{"formula": "W2CoB2", "sg": "No. 71", "xc": "PBEsol", "lattice constant a [Å]": 3.164, "unit-cell edge length b [Å]": 4.529, "c-axis lattice parameter [Å]": 7.049, "mass density [g/cm³]": 14.74, "average distance from each atom to its closest neighbor [Å]": 2.093, "minimum first-shell distance around B [Å]": 1.878, "experiment": "a = 3.177 Å (quoted experimental cell, on the paper's own axes)"}
{"formula": "Ge3Si3N8", "sg": "No. 5", "case": "+1.6% biaxial strain in the (001) plane", "xc": "PBEsol", "lattice constant a [Å]": 9.519, "unit-cell edge length b [Å]": 6.747, "c-axis lattice parameter [Å]": 6.602, "mass density [g/cm³]": 4.605, "average distance from each atom to its closest neighbor [Å]": 1.774, "minimum first-shell distance around N [Å]": 1.735}
{"formula": "AlBN2", "sg": "No. 8", "case": "at 8 GPa", "xc": "rev-vdW-DF2", "lattice constant a [Å]": 12.70, "unit-cell edge length b [Å]": 2.684, "c-axis lattice parameter [Å]": 7.475, "mass density [g/cm³]": 2.949, "average distance from each atom to its closest neighbor [Å]": 1.563, "minimum first-shell distance around B [Å]": 1.446}
{"formula": "ZrTaNb4N6", "sg": "No. 156", "case": "+1.5% biaxial strain in the (0001) plane", "xc": "PBEsol", "lattice constant a [Å]": 3.025, "c-axis lattice parameter [Å]": 16.43, "mass density [g/cm³]": 9.282, "average distance from each atom to its closest neighbor [Å]": 2.205, "minimum first-shell distance around Nb [Å]": 2.181, "longest Nb–X distance (X = first-shell neighbor) [Å]": 2.234}
{"formula": "B2 RhAl", "sg": "No. 221", "case": "at 6 GPa", "xc": "r²SCAN", "lattice constant a [Å]": 2.952, "mass density [g/cm³]": 8.386, "average distance from each atom to its closest neighbor [Å]": 2.556, "minimum first-shell distance around Rh [Å]": 2.556, "longest Rh–X distance (X = first-shell neighbor) [Å]": 2.556, "volume strain εV [%]": -2.587, "experiment": "RhAl (CsCl type, Pm-3m) at ambient pressure: a = 2.98 Å; RhAl (Pm-3m) at ambient pressure: density = 8.1 g/cm³ (X-ray)"}
{"formula": "K2Co2O3", "sg": "No. 14", "xc": "PBE+U", "lattice constant a [Å]": 5.916, "unit-cell edge length b [Å]": 6.184, "c-axis lattice parameter [Å]": 6.503, "angle between the a and c axes of the conventional cell [deg]": 115.7}
{"formula": "orthorhombic tridymite (SiO2)", "sg": "C2221", "case": "-2% biaxial strain in the (001) plane", "xc": "PBE", "lattice constant a [Å]": 4.942, "unit-cell edge length b [Å]": 8.719, "c-axis lattice parameter [Å]": 8.402, "mass density [g/cm³]": 2.205, "average distance from each atom to its closest neighbor [Å]": 1.620, "minimum first-shell distance around Si [Å]": 1.615, "experiment": "SiO2 (C2221): a = 5.034, b = 8.755, c = 8.212 Å (diffraction, on the paper's own axes); unstrained SiO2 (α-tridymite, C2221): density = 2.26 g/cm³"}
{"formula": "wurtzite ZnS", "case": "+2.4% biaxial strain in the (0001) plane", "xc": "PBE", "lattice constant a [Å]": 3.939, "c-axis lattice parameter [Å]": 6.224, "mass density [g/cm³]": 3.870, "average distance from each atom to its closest neighbor [Å]": 2.369, "minimum first-shell distance around Zn [Å]": 2.369, "longest Zn–X distance (X = first-shell neighbor) [Å]": 2.392, "experiment": "unstrained ZnS (wurtzite 2H, P63mc): density = 4.09 g/cm³ (X-ray density); unstrained ZnS (wurtzite, P63mc): a = 3.811, c = 6.234 Å (300 K)"}
{"formula": "Pb2Hg2S3Se", "sg": "No. 156", "case": "at 4.5 GPa", "xc": "PBEsol", "lattice constant a [Å]": 4.089, "c-axis lattice parameter [Å]": 15.34, "mass density [g/cm³]": 7.405, "average distance from each atom to its closest neighbor [Å]": 2.593, "minimum first-shell distance around Se [Å]": 2.581, "longest Se–X distance (X = first-shell neighbor) [Å]": 2.581}
{"formula": "Be4ReGa", "sg": "No. 216", "case": "+1% uniaxial strain along [111]", "xc": "PBEsol", "lattice constant a [Å]": 6.173, "mass density [g/cm³]": 8.246, "average distance from each atom to its closest neighbor [Å]": 2.264, "minimum first-shell distance around Re [Å]": 2.541, "longest Re–X distance (X = first-shell neighbor) [Å]": 2.673, "average lateral strain [%]": -0.429}
{"formula": "NaAg3Cr2O6", "sg": "Pc", "xc": "PBE+U", "lattice constant a [Å]": 5.394, "unit-cell edge length b [Å]": 6.489, "c-axis lattice parameter [Å]": 10.41, "angle between the a and c axes of the conventional cell [deg]": 117.1}
{"formula": "TaMoSe4", "sg": "No. 187", "case": "+2% uniaxial strain along [11-20]", "xc": "PBE+D3(BJ)", "lattice constant a [Å]": 3.356, "c-axis lattice parameter [Å]": 12.63, "mass density [g/cm³]": 7.895, "average distance from each atom to its closest neighbor [Å]": 2.556, "minimum first-shell distance around Ta [Å]": 2.575, "longest Ta–X distance (X = first-shell neighbor) [Å]": 2.591}
{"formula": "ScGaN2", "sg": "No. 156", "xc": "PBE", "lattice constant a [Å]": 3.367, "c-axis lattice parameter [Å]": 10.72, "mass density [g/cm³]": 4.502, "average distance from each atom to its closest neighbor [Å]": 2.016}
{"formula": "LuCr4Mn3O12", "sg": "No. 204", "xc": "PBE+U", "lattice constant a [Å]": 7.460}
{"formula": "ZrCoH3", "sg": "No. 63", "case": "-1.5% biaxial strain in the (001) plane", "xc": "PBE", "lattice constant a [Å]": 3.483, "unit-cell edge length b [Å]": 10.22, "c-axis lattice parameter [Å]": 4.376, "mass density [g/cm³]": 6.532, "average distance from each atom to its closest neighbor [Å]": 1.742, "minimum first-shell distance around Zr [Å]": 2.116, "experiment": "ZrCoH3 (Cmcm): a = 3.527, b = 10.463, c = 4.343 Å (powder, 298 K, diffraction, on the paper's own axes); unstrained ZrCoH3 (Cmcm): density = 6.5 g/cm³"}
{"formula": "HfZrCl8", "sg": "No. 3", "case": "+3% biaxial strain in the (001) plane", "xc": "PBE+D3(BJ)", "lattice constant a [Å]": 6.379, "unit-cell edge length b [Å]": 7.616, "c-axis lattice parameter [Å]": 6.294, "mass density [g/cm³]": 3.192, "average distance from each atom to its closest neighbor [Å]": 2.392, "minimum first-shell distance around Cl [Å]": 2.312}